Calculated properties

hybrid DFT (HSE06) run on Heusler GdPd2In, ε_biax = -1% in the (001) plane finished: volume per atom = 20 Å³/atom; vs experiment: unstrained GdPd2In (Fm-3m): volume 19.27 Å³/atom (diffraction)
r²SCAN+SOC run on Al2In2NP3 (space group Cm) finished: volume per atom = 20 Å³/atom
rev-vdW-DF2 run on LaAg2InO4 (space group P-3m1, trigonal) finished: volume per atom = 17 Å³/atom
optB88-vdW run on TiPt6Si4 (space group P-6m2, hexagonal) finished: volume per atom = 15 Å³/atom